Computed values

Formula & Space group & System & Theory & Result & experiment \\
\hline
NiSO4 & Cmcm & - & r²SCAN+U & mean atomic volume 10.7 Å³/atom & volume 10.68 Å³/atom (diffraction) \\
TiO(SO$_{4}$)·H$_{2}$O & P2$_{1}$2$_{1}$2$_{1}$ & - & the RPA on the volume (on r²SCAN's orbitals) & RPA atomic volume 10.82 Å³/atom & - \\
Sr2PdGa & R3m & - & the RPA on formation and cohesion (on r²SCAN's orbitals) & E$_{coh}$ (RPA) 2.86 eV/atom; RPA formation energy -0.523 eV/atom & - \\
InAlN$_{2}$ & Pmc2$_{1}$ & - & r2SCAN & enthalpy of formation -0.83 eV/atom & - \\
K$_{2}$Ca$_{3}$Si$_{3}$O$_{10}$ & P$\bar{1}$ & - & G0W0 with the Bethe-Salpeter equation (from r²SCAN) & lowest G₀W₀-BSE excitation energy at Q = 0 6.61 eV; computed excitonic binding energy entering the optical bandgap 0.69 eV & - \\
Y$_{2}$CuSe (010) surface & Cmcm & - & r²SCAN+rVV10 & vacuum work function 3.22 eV & - \\
cubic Laves phase NaPt$_{2}$ & - & - & r2SCAN & ρ 12.99 g cm⁻³; energy relative to competing phases -200 meV atom⁻¹; cohesive energy (E$_{coh}$) 4.58 eV/atom; DOS at E$_{F}$ 0.35 per eV per atom & - \\
SnTe$_{5}$ & P2/m & - & PBEsol & bulk modulus K 45 GPa & - \\
wurtz-stannite Cu$_{2}$ZnSiS$_{4}$ & - & - & r²SCAN+rVV10 & mean atomic volume 17.7 Å³/atom & volume 18.26 Å³/atom (296 K, diffraction) \\
K$_{2}$Fe$_{5}$Se$_{5}$ & I4/m & - & r2SCAN & rigidity modulus 17 GPa; modulus of elasticity in tension 42 GPa & - \\
Hf2Co7 & Fmmm & (012) surface & r2SCAN & E$_{surf}$ 2.56 J/m^2 & - \\
Mg$_{3}$HgTe$_{4}$ & P$\bar{4}$3m & - & r²SCAN+rVV10 & computed smallest direct gap 1.56 eV & - \\
Fe4(PO4)3 & Cc & - & r²SCAN+U & rigidity modulus 45 GPa; modulus of elasticity in tension 121 GPa & - \\
Rh$_{2}$As (111) surface & Fm$\bar{3}$m & - & r2SCAN & vacuum work function 4.69 eV & - \\
Fe$_{3}$Co$_{4}$Si & I4/mmm & - & r²SCAN, harmonic & lowest Γ-point optical phonon frequency (r2SCAN, negative if imaginary) 204 1/cm; highest zone-centre mode frequency from r²SCAN, neglecting LO–TO splitting 339 1/cm; lowest r2SCAN phonon frequency at zone-boundary points q = G/2 (negative if imaginary) 120 1/cm; r²SCAN minimum phonon frequency (negative if imaginary, otherwise set to 0) 0 1/cm; ω$_{max}$ (r2SCAN) 344 1/cm; average phonon frequency (r2SCAN) 243 1/cm & - \\
Mn$_{2}$Ti$_{3}$O$_{8}$ & P4$_{3}$32 & - & HSE06 & maximum local magnetic moment 4.06 Bohr magnetons; spontaneous magnetization 0.00 T; energy advantage of parallel spin alignment over the best alternative arrangement -10 meV per magnetic atom & - \\
Ba$_{2}$ZnP$_{2}$ (011) surface & Ibam & - & r²SCAN+rVV10 & E$_{surf}$ 0.69 J/m^2 & - \\
BaCoO2 & P3121 & gap: HSE06, wavelength: 589, thickness: 500 & r²SCAN+U & computed Kane energy at the minimum direct band gap 0.00 eV & - \\
BaMg$_{2}$N$_{2}$ & P$\bar{3}$m1 & - & r²SCAN+rVV10 & ρ 4.56 g cm⁻³; energy relative to competing phases 57 meV atom⁻¹; cohesive energy (E$_{coh}$) 3.89 eV/atom & - \\
LaMg$_{2}$Ni$_{9}$ (0001) surface & R$\bar{3}$m & - & r2SCAN & E$_{surf}$ 1.89 J/m^2 & - \\
Li6Ti2O7 & C2/c & (201) surface & r2SCAN & E$_{surf}$ 0.77 J/m^2 & - \\
Ba(BF$_{4}$)F & Pmn2$_{1}$ & - & HSE06 & computed smallest direct gap 10.05 eV & - \\
B2 Co2 Er1(001) slab & I4/mmm, No. 139 & no spin & r2SCAN & vacuum work function 2.03 eV & - \\
Hf5Ge3 & P63/mcm & (10-10) surface & r2SCAN & E$_{surf}$ 1.90 J/m^2 & - \\